Formula  Symmetry  System  observed  Theory  Remark  Result
BiGaInP  R3m  -  -  PBE+D3(BJ)  -  DOS near E_F (about ±0.2 eV) 0.054 states/eV per atom
PtS₈Zr₃  R3̄m  under biaxial strain of -2% in the (112̄0) plane  -  DFT (PBE)  -  lattice strain Δd/d_0 of the (112̄0) planes 1.125 %
ScPO₄ (scandium orthophosphate)  I4̄  same cell size and shape as AlPO₄  -  DFT (PBEsol)  -  average nearest-neighbor distance 1.610 Å; avg. NN distance at the Sc site (4 neighbors) 1.957 Å
Hf₃O₈Zr  Cmmm  -  -  r2SCAN meta-GGA  -  heat of formation -3.8 eV/atom
NaS (sodium disulfide)  P6₃/mmc  -  -  WC  -  DOS near E_F (about ±0.2 eV) 1.946 states/eV per atom; Fermi velocity averaged over the Fermi surface 1.288 10⁵ m/s; ΔE relative to P6̄2m 617.6 meV atom⁻¹
NbS₂Se₆W₃  Pm  -  -  GFN1-xTB (tight binding)  -  DOS near E_F (about ±0.4 eV) 0.296 states/eV per atom; G_VRH 31.06 GPa; VRH Young's modulus 78.27 GPa
Cs₂Pt₃S₂Se₂  Fmm2  under biaxial strain of +2% in the (001) plane  -  HSE06@PBE  -  theoretical lowest direct band-gap energy E_dir 2.550 eV
TaNbCo3Cu3  P-6m2  -  -  DFT-LDA  -  DOS near E_F (about ±0.2 eV) 0.830 states/eV per atom
Ag₅Cl₂PS₄  Amm2  -  volume = 21.53 Å³/atom (diffraction)  DFT (PBEsol)  -  volume per atom 21 Å³/atom
LiNaSe₂  P6₃/mmc  same cell size and shape as NaLiS₂  -  DFT (PBEsol)  -  theoretical lowest direct band-gap energy E_dir 0.677 eV
Na₂O₂Pt  Immm  +1% uniaxial deformation along [001]  -  DFT (PBE)  -  lowest zone-center optical phonon frequency (negative if imaginary) 115.9 1/cm; direction-averaged optical dielectric constant 4.431; static refractive index n(0) averaged over directions 2.105
MnNbP₂  P3̄m1  under 1.5 GPa pressure  -  WC  -  DOS near E_F (about ±0.2 eV) 0.563 states/eV per atom; Fermi velocity averaged over the Fermi surface 3.151 10⁵ m/s; spin polarisation near the Fermi level -12.31 %; largest atomic spin magnetic moment 2.029 Bohr magnetons
La₅O₉Sc  P3m1  -  -  AM05  -  volume per atom 15 Å³/atom
CoAl  P213  -  -  r2SCAN meta-GGA  -  DOS near E_F (about ±0.2 eV) 0.824 states/eV per atom
AlCoLa₂O₆  P4/mmm  -  -  DFT (PBEsol)  doubtful  largest atomic spin magnetic moment 1.097 Bohr magnetons
SnNbS2Se2  P3m1  -  -  PBE+D3(BJ)  -  D_calc 5.452 g/cc; average nearest-neighbor distance 2.571 Å; unit-cell parameter a 3.574 Å; c-axis length 11.94 Å; avg. NN distance at the Nb site (6 neighbors) 2.570 Å
GaIn₃N₄  Pm  [010]–[100] shear strain: +2.4%  -  DFT (PBEsol)  -  lowest zone-center optical phonon frequency (negative if imaginary) 84.11 1/cm
As₂Cu₄S  P4/mmm  -  -  DFT (PBE)  -  heat of formation 0.2 eV/atom
ScGaP2O8  P-4  -2% biaxial strain in the (001) plane  -  r2SCAN meta-GGA  -  volume per atom 17 Å³/atom
Cl₁₂Cs₄HfPb  R3̄m  -  -  DFT (PBE)  -  theoretical E_g 1.7 eV
InGa2Al2P5  R3m  -1.5% biaxial strain in the (11-20) plane  -  SCAN  -  theoretical lowest direct band-gap energy E_dir 1.464 eV
Cu2CdSnO4  C2/m  +1% biaxial strain in the (001) plane  -  MACE-MPA-0+D3(BJ) (machine-learned potential)  -  elastic strain energy 1.720 meV atom⁻¹; average in-plane stress (tensile positive) 1.916 GPa
ReSiTi  P6̄2m  +3% uniaxial deformation along [0001]  unstrained ReSiTi (P-62m): a = 6.787, c = 3.223 Å  DFT (PBE)  -  unit-cell parameter a 6.762 Å; c-axis length 3.340 Å; D_calc 9.873 g/cc; average nearest-neighbor distance 2.525 Å; shortest Ti–neighbor distance in the first coordination shell 2.648 Å; largest Ti–ligand distance in the first coordination shell 2.929 Å
MgWO₄ (magnesium tungsten oxide)  Cmcm  -  -  PBEsol+U  -  direction-averaged hole mass m_h (harmonic mean) 1.458 m0
InGaSe2Te  R3m  -  -  r2SCAN+rVV10  -  DOS near E_F (about ±0.2 eV) 0.203 states/eV per atom
TaSbO5  I4mm  -  -  DFT (PBE)  -  volume per atom 19 Å³/atom
Ag₃In  P3̄m1  under biaxial strain of -2.4% in the (0001) plane  -  LAK  doubtful  DOS near E_F (about ±0.2 eV) 0.269 states/eV per atom; Fermi velocity averaged over the Fermi surface 12.47 10⁵ m/s
Ga4AsSb3  Cmmm  -  -  DFT-LDA  -  DOS near E_F (about ±0.2 eV) 0.503 states/eV per atom
TiSn3S3Se5  P3m1  -  -  rev-vdW-DF2  -  volume per atom 24 Å³/atom
Cu₃Ni₃Sn₂  Amm2  under biaxial strain of -1.2% in the (100) plane  -  RPBE  -  DOS near E_F (about ±0.2 eV) 0.558 states/eV per atom
YbGeP2  P3m1  at 4 GPa  -  r2SCAN meta-GGA  -  DOS near E_F (about ±0.2 eV) 0.422 states/eV per atom; Fermi velocity averaged over the Fermi surface 4.307 10⁵ m/s
YScO₃ (yttrium scandate)  R32  -  -  SevenNet-0 (machine-learned potential)  -  lowest zone-center optical phonon frequency (negative if imaginary) 152.7 1/cm